| compound | symmetry | case | method | remark | highest phonon wavenumber at q = 0 (without LO–TO splitting) [cm-1] | experimental value |
|---|---|---|---|---|---|---|
| antifluorite rubidium sulphide | - | under 2 GPa pressure | DFT-PBEsol | without LO-TO splitting | 174 | - |
| table salt (NaCl) | - | - | DFT-r2SCAN | without LO-TO splitting | 182 | NaCl (Fm-3m): highest zone-centre phonon 164 cm⁻¹ (film, far-infrared transmission) |
| AgAl₃ | R-3m | - | DFT-PBEsol | without LO-TO splitting | 316 | - |
| Cs₂GeH₆ | Fm-3m | - | DFT-PBEsol | without LO-TO splitting | 1627 | - |
| Ta₂VTiC₂ | P3m1 | - | MACE-MPA-0 (machine-learned potential) | without LO-TO splitting | 546 | - |
| fergusonite lanthanum niobate | C2/c | under 12 GPa pressure | PET-OMAD-S (machine-learned potential) | without LO-TO splitting | 789 | LaNbO4 (monoclinic fergusonite, C2/c) at ambient pressure: highest zone-centre phonon 803.4 cm⁻¹ (powder, 300 K, Raman spectroscopy) |
| YScAl2N4 | P4mm | - | PET-OMat-S+D3(BJ) (machine-learned potential) | without LO-TO splitting | 806 | - |
| TaWMo₂ | Fm-3m | - | DFT-PBEsol | without LO-TO splitting | 236 | - |